Compound, Symmetry, Method, Magnetic moment per atom [μ_B/atom], lab value
AgCl, Pm-3m, r2SCAN, 0.0, -
AuSc4Te2, I4/mcm, PBE, 0.3, -
V2SiO4, Fd-3m, r2SCAN, 0.0, -
Y2NiMnO6, P21/c, r²SCAN+U+rVV10, 0.5, "saturation moment per atom = 0.485 μB (polycrystal, magnetisation at 5 K and 5 T)"
ThSe2, Pnma, PBE, 0.0, -
TiKF4, Amm2, r²SCAN+U, 0.0, -
Gd9C2O6Cl2, R-3m, PBE, 0.0, -
In3SbSeS2, Pmm2, r²SCAN+rVV10, 0.0, -
TiScRbO4, P-1, r²SCAN+rVV10, 0.0, -
Rb4Au4CdTl, C2/m, r2SCAN, 0.0, -
FeO2H, Cm, r²SCAN+U, 0.0, -
Bi2Ni2Sb, P6_3/mmc, r2SCAN, 0.0, -